Compound; Space group; Case; Functional; Remark; Result; experiment
tetragonal Pt9In2Bi; No. 123; neutral V(Pt) (site 2 of 4), 24-atom cell, from the pure elements; r²SCAN; -; formation energy 0.83 eV; -
monoclinic dilead trioxide(001); No. 14; 7.2 Å film; r2SCAN+rVV10; -; ionization energy 5.70 eV; -
Pt2NiAl3; R3m; -; r²SCAN; -; density of states within about 0.4 eV of the Fermi level 0.471 states/eV per atom; -
rhombohedral Ag5Al3; No. 160; -; HISS; -; theoretical band gap 0.00 eV; -
tetragonal ordered Hf0.5Ti0.5O2; No. 113; Cl(O) (next to 2 Hf and 1 Ti), 1 in 16; GGA-PBEsol; -; "theoretical widest gap near the Fermi level 2.543 eV; theoretical gap between filled and empty levels 0.000 eV"; Hf0.5Ti0.5O2 (orthorhombic, Pbcn): optical gap = 3.42 eV (film, annealed, indirect allowed transition, XPS Hf:Ti 0.38:0.62, optical absorption)
tetragonal TiVMoCo; No. 99; -; DFT-LDA; -; "density of states within about 0.2 eV of the Fermi level 0.955 states/eV per atom; mean Fermi velocity 2.237 10⁵ m/s"; -
tetragonal YCo2Si2; No. 139; neutral V(Y), 25-atom cell; optB88-vdW; -; density of states within about 0.4 eV of the Fermi level 0.583 states/eV per atom; -
monoclinic ordered SrPdSi1.5Ge1.5; No. 5; -; HSE; -; theoretical band gap 0.00 eV; -
monoclinic Ba3WO5Cl2; No. 11; neutral Cu(i), 44-atom cell; GGA-PBEsol; doubtful: it relaxed to a cell whose proportions differ from the given one's by over 8%; "net spin moment of the cell 1 μB; largest spin moment on one atom 0.289 μB"; -
orthorhombic BaPd2Al5(010); No. 71; 7.3 Å film; r²SCAN; -; "mean distance to the nearest neighbour 2.601 Å; distance between the film's outermost nuclei 6.043 Å; shortest distance between two atoms 2.382 Å"; -
rhombohedral BaTiH4; No. 166; -; HSE; doubtful: it includes the strain energy of another functional's geometry; formation energy -0.23 eV per atom; -
tetragonal Au5AgSb; No. 123; neutral V(Au) (10-fold site), 28-atom cell, from the pure elements; GGA-PBEsol; -; formation energy 0.54 eV; -
Ba5Mg4Ga; P4/mmm; (101) surface, 8.1 Å film; SG4; -; work function 2.61 eV; -
cubic zirconium disulphide(001); No. 227; 12.9 Å film; DFT-LDA; -; ionization energy 6.05 eV; ZrS2 (P-3m1): ionisation energy = 6.9 eV (single crystal, (001) face, photoemission threshold)
trigonal TaTi2O6(11-20); No. 162; 7.4 Å film; r²SCAN; -; "density of states within about 0.2 eV of the Fermi level 0.210 states/eV per atom; spin polarisation near the Fermi level 92.93 %; largest spin moment on one atom 0.735 μB"; -
trigonal Mg2MnI6; No. 162; -; SCAN+rVV10; -; largest spin moment on one atom 4.472 μB; -
Cs3GaP2; P21/c; Si substituting for Ga (site 1 of 2), 1 in 8; HSE; -; "theoretical widest gap near the Fermi level 0.906 eV; theoretical gap between filled and empty levels 0.701 eV; net spin moment of the cell 1 μB; largest spin moment on one atom 0.133 μB"; -
L12 Fe3Pt; Pm-3m; Hf substituting for Fe, 1 in 24; r2SCAN+rVV10; doubtful: the cells may differ in a second way, such as a distortion that only some of them made, so their differences needn't come from the stated change; "density of states within about 0.4 eV of the Fermi level 0.708 states/eV per atom; spin polarisation near the Fermi level -68.88 %; net spin moment of the cell 69.86 μB; largest spin moment on one atom 3.286 μB"; -
TiTa4Nb5; P4/mmm; (101) surface, 9.6 Å film; rev-vdW-DF2; doubtful: it includes the strain energy of another functional's geometry; surface energy 2.62 J/m²; -
rhombohedral ordered Mg0.2Hg0.6Zn0.2Te(11-20); No. 160; 6.8 Å film; HSE; -; ionization energy 5.52 eV; -
rhombohedral BaLa2RuO6; No. 148; -; HISS; doubtful; theoretical widest gap near the Fermi level 3.235 eV; -
tetragonal YCo2Ge2(100); No. 129; 6.0 Å film; HSE; -; work function 3.98 eV; -
Ti4CoNiAl5; Pm; -; HSEsol; -; volume 14.9 Å³ per atom; -
MgRuIrSn; F-43m; (110) surface, 6.7 Å film; SG4; -; theoretical band gap 0.00 eV; -